Simulation summary

tetragonal SrRu4P3 (space group P4/mmm) by DFT-r2SCAN -> imaginary part of the interband dielectric function at 3 eV 10, imaginary part of the interband dielectric function at 5 eV 9.4
tetragonal NaTlPdF6 (space group P42nm) by DFT-r2SCAN -> hole effective mass in the ab plane 11 m₀
Sr3SF3 (space group R-3) by DFT-r2SCAN -> calculated energy band gap 1.13 eV
tetragonal La8PdPt5 (space group I-4) by DFT-r2SCAN -> La 5d orbital occupancy per atom 2.1, DOS-weighted average of E − EF over occupied La 5d states -2.47 eV, La 4f orbital occupancy per atom 0.2, DOS-weighted average of E − EF over occupied La 4f states -2.42 eV, Pd 4d orbital occupancy per atom 9.2, DOS-weighted average of E − EF over occupied Pd 4d states -3.48 eV
orthorhombic Cs3ZnI5 (space group Pnma) by DFT-HSE06 -> calculated direct gap Eg^dir 4.27 eV, calculated Eg (with SOC) 3.99 eV, calculated smallest same-k valence-to-conduction gap with SOC 3.99 eV [measured: optical gap 4.33 eV (zero-dimensional halide with isolated ZnI4 tetrahedra, diffuse reflectance)]
triclinic C8H9Cl2NO4 (space group P-1) by r2SCAN+rVV10 -> energy above the ground-state hull 258 meV atom⁻¹, atomization energy per atom 4.66 eV per atom, mass density 1.73 g/cm^3
orthorhombic NaPtUS3 (space group Cmcm) by DFT-HSE06 -> calculated energy band gap 1.12 eV
Ta2FeNi9 (space group P4/mmm) by DFT-r2SCAN -> density of states at the Fermi level 0.71 per eV per atom
tetragonal BaAg2SeS (space group I4cm) by r2SCAN+rVV10 -> density of states effective mass for electrons 0.21 m₀, effective conduction band density of states (300 K) 2.3e+18 per cm³, energy separation between the two lowest conduction bands 0.85 eV, hole effective mass mh* 1.7 m₀, density of states effective mass of holes 4.8 m₀, effective density of states at the valence band edge at 300 K 2.6e+20 per cm³
monoclinic CaWN3 (space group C2/m) by r2SCAN shifted to the HSE06 gap -> n (E ∥ b, λ = 589 nm) 2.49, index of refraction at 589 nm for light polarized 31° from the c-axis 2.75, refractive index at 589 nm in a direction 15° from the a axis 4.05
triclinic NaSc3(H2PO3)6(HPO3)2 (space group P-1) by r2SCAN shifted to the HSE06 gap -> photon energy hν at the 1 per micron onset of direct absorption 7.27 eV, calculated absorption onset relative to the band gap 0.02 eV, photon energy hν at the 10 per micron onset of direct absorption 7.42 eV, linear absorption coefficient (direct transitions, 589 nm) 0.00 per μm, ideal solar cell efficiency for a 0.5 μm thick absorber with direct absorption only 0.0 %
SrCaIr2N2 (space group P-4m2) by DFT-HSE06 -> calculated Eg (with SOC) 0.00 eV
YInGe2 (space group P4/mmm) by DFT-r2SCAN -> ρ × λ (worst axis) 10.9 ×10⁻¹⁶ Ω m²
orthorhombic Ni8Ge2Si (space group Immm) by DFT-r2SCAN -> germanium electric field gradient (Vzz) 1.05 ×10²¹ V/m², (Vxx − Vyy)/Vzz at the Ge site 0.10, magnitude of the Ge quadrupole coupling constant 4.96 MHz, highest nuclear quadrupole resonance frequency of germanium 0.826 MHz, silicon electric field gradient (Vzz) 1.00 ×10²¹ V/m², (Vxx − Vyy)/Vzz at the Si site 0.90
monoclinic cerium diphosphide (space group Cc) by DFT-r2SCAN -> enthalpy of formation -1.21 eV per atom
hexagonal CaRh2Ga9 (space group P6/mmm) by DFT-r2SCAN -> avg. Im ε_inter for λ from 800 to 2500 nm 26
orthorhombic ordered Mg0.1875Zn0.8125 (space group Amm2) by DFT-r2SCAN -> imaginary part of the interband dielectric function at 0.5 eV 225, imaginary part of the interband dielectric function at 0.75 eV 112, imaginary part of the interband dielectric function at 1 eV 55, imaginary part of the interband dielectric function at 1.25 eV 28, imaginary part of the interband dielectric function at 1.5 eV 15, imaginary part of the interband dielectric function at 2 eV 9.2
orthorhombic Ac3Bi2Te (space group Immm) by r2SCAN+rVV10 -> avg. Bader vol. (Ac) 29.2 Å^3, avg. Bader vol. (Bi) 50.5 Å^3, avg. Bader vol. (Te) 47.4 Å^3
tetragonal Y2Pd (space group I4/mmm) by DFT-r2SCAN -> unscreened Drude plasma energy 4.15 eV, smallest principal Drude plasma energy ħω_p 3.89 eV, first (lowest) plasmon energy 11.30 eV, negative of the ratio of the real to the imaginary part of the permittivity at 633 nm 0.30, fraction of incident sunlight absorbed by an opaque specimen 45 %, T_vis of a 10 nm film 34 %
monoclinic Ba3SrCa2S6 (space group C2/m) by r2SCAN+rVV10 -> avg. Bader vol. (Ba) 26.6 Å^3, avg. Bader vol. (Sr) 18.9 Å^3, avg. Bader vol. (Ca) 14.2 Å^3, avg. Bader vol. (S) 35.3 Å^3
C22H18Cl2N2Pd (space group P-1) by r2SCAN+rVV10 -> elastic constant C44 5.2 GPa, elastic constant C55 1.7 GPa, elastic constant C66 4.6 GPa, elastic constant C14 0.1 GPa, elastic constant C15 -0.8 GPa, elastic constant C16 -1.1 GPa
orthorhombic Sr2GaGeTe5 (space group Cmc21) by r2SCAN+rVV10 -> plasma frequency 1.98 eV, root-mean-square Fermi velocity 3.56 ×10⁵ m/s, bulk resistivity × electron mean free path 50.5 ×10⁻¹⁶ Ω m², min. plasma freq. 0.46 eV, plasma frequency along the direction where it is highest 2.58 eV, resistivity–mean free path product along the best axis 31.7 ×10⁻¹⁶ Ω m²
antiperovskite Mn3AgN (space group Pm-3m) by DFT-r2SCAN -> d ln μ/d ln V of the magnetic moment μ 0.57, hydrostatic bulk modulus 131 GPa
monoclinic Rb5KCl6 (space group C2/m) by DFT-HSE06 -> calculated energy band gap 6.38 eV